Computed values

r2SCAN gives MgBeGe2P4 [I-4] an atomic volume of 20 Å^3/atom.

HSE06 gives the potassium calcium tin sulfide K2CaSn2S4 [C2/m] (+3.6% biaxial strain in (100), no Poisson relaxation) a calculated smallest valence-to-conduction band gap at the same k-point of 1.632 eV.

PBEsol gives rhombohedral lanthanum aluminate ((10-10) plane strained biaxially by +1.6%) a strain energy per atom of 4.698 meV/atom and a mean in-plane stress σ_∥ (positive = tensile) of 5.308 GPa.

PBEsol gives the sodium strontium tin telluride Na2SrSnTe4 [I-42m] a Hill shear modulus of 7.88 GPa, a Hill-averaged Young's modulus of 21.40 GPa, a C11 of 38.86 GPa, a C12 of 15.45 GPa and a C13 of 17.65 GPa.

vdW-DF2 gives HfMoS3Te [P3m1] a formation energy from the elements of -1.0 eV per atom.

PET-OMat-S (machine-learned potential) gives Ca2PtPd [P4/mmm] a min. optical phonon freq. at Γ (imag. as negative) of 66.07 cm^-1.

HISS gives intermetallic Li3Tl [Fm-3m] ((111) plane strained biaxially by +0.5%) a DOS near E_F (about ±0.2 eV) of 0.338 states/eV per atom, an average v_F of 9.882 10⁵ m/s, a strain energy per atom of 0.169 meV/atom and a mean in-plane stress σ_∥ (positive = tensile) of 0.315 GPa.

In experiments on unstrained BAs (zinc blende, F-43m), the highest zone-centre phonon is 698 cm⁻¹ (single crystal, 294 K, Raman spectroscopy). HSE06 predicts that c-boron arsenide ((110) plane strained biaxially by +2%) (remark: without LO-TO splitting) has a top zone-centre optical mode of 709 cm^-1.

r2SCAN gives the calcium zirconium nitride CaZrN2 [R-3m] (at 4.5 GPa) a lattice parameter a of 3.288 angstrom, a c of 16.67 angstrom, a D_calc of 5.084 g/cm^3, an average nearest-neighbor distance of 2.301 angstrom, a distance from calcium to the closest atom in its first coordination shell of 2.470 angstrom and a maximum first-shell Ca–neighbour separation r_max of 2.470 angstrom.

HSE06 gives intermetallic LaPdCuZn [R3m] ((11-20) plane strained biaxially by -2.4%) an atomic volume of 20 Å^3/atom.

optB88-vdW gives TaNbSe [P4/nmm] a DOS near E_F (about ±0.4 eV) of 0.573 states/eV per atom.

optPBE-vdW gives the titanium hafnium tantalum germanide TiHfTaGe6 [P2] a DOS near E_F (about ±0.4 eV) of 0.354 states/eV per atom and an enthalpy of mixing ΔH_mix from the C222 end members TiTa2Ge6 and TiHf2Ge6 of -4.745 meV/atom.